First-principles data

When ordered Hf0.75Zr0.25N (space group Pm-3m) is calculated with r²SCAN, the transverse speed of sound in a polycrystal is 3.718 km/s and the elastic Debye temperature is 542.6 K.

When wolframite InTaO4 (space group P2/c) is calculated with r²SCAN, the lattice constant a is 4.842 Å, the lattice constant b is 5.799 Å, the lattice constant c is 5.168 Å, the density is 8.235 g/cm³, the mean distance to the nearest neighbour is 1.962 Å and the β of the conventional cell is 91.32 °. In the lab, it shows a = 4.826, b = 5.775, c = 5.155 Å (wolframite, powder XRD, on the paper's own axes).

We ran LDA on the (111) surface of NiSi2 (space group Fm-3m) (9.4 Å film) (remark: doubtful: it includes the strain energy of another functional's geometry) and found that its surface energy is 1.3 J/m2.

When CdHg2S3 (cadmium mercury sulfide) (space group Cmc21) is calculated with r²SCAN, the mean electron mass is 0.06 m_e.

When PdNiGeSi (space group Pmc21) is calculated with LDA, the volume is 14 Å³/atom.

When a (001)-oriented surface of rock salt ZnO (6.5 Å film) is calculated with HSE06@PBE, the calculated smallest direct gap is 3.483 eV. In the lab, bulk ZnO (P63mc) shows a band gap of 3.3 eV (298 K).

We ran HSE06@PBE on a (11-20)-oriented surface of ordered LiTa0.5Nb0.5O3 (space group R-3) (10.3 Å film) and found that its calculated smallest direct gap is 5.151 eV.

When Sb substituting for Sn in SnCSi6 (space group R3m) (1 in 4) is calculated with PBEsol, the density of states within about 0.4 eV of the Fermi level is 0.182 states/eV per atom.

When ZrNb3C2N2 (space group P3m1) is calculated with r²SCAN, the lattice constant a is 3.085 Å and the lattice constant c is 10.95 Å.

We ran PET-MAD-S 1.6+D3(BJ) (machine-learned potential) on NbMo2ReS8 (space group Pm) and found that its lowest optical phonon at the zone centre (negative if imaginary) is 85.94 cm⁻¹.

We ran rev-vdW-DF2 on CuTiO2 (space group R-3m) (remark: doubtful: it includes the strain energy of another functional's geometry) and found that its energy of formation is -2.1 eV/atom.

We ran PET-OMat-S (machine-learned potential) on a (11-20)-oriented surface of Al3NPAs (space group P3m1) (3.7 Å film) and found that its surface energy is 0.2 J/m2.

We ran PBEsol on Sc4AlGaN6 (scandium aluminum gallium nitride) (space group Cmmm) (remark: doubtful: the gap is so narrow that the bands may be inverted) and found that its hole mass (harmonic mean over directions) is 0.337 m_e.

We ran WC on the (100) surface of W2MoSi6 (space group C2/m) (15.6 Å film) and found that its density of states within about 0.2 eV of the Fermi level is 0.315 states/eV per atom.

We ran PBEsol on MgZnSe2 (space group R3m) and found that its bulk modulus is 55 GPa.

We ran HSE03 on Sn4Te3Se (space group Pm-3m) (remark: doubtful: the step to a band edge, which was taken from another method's bands, may not hold here) and found that its calculated band gap is 0.0 eV.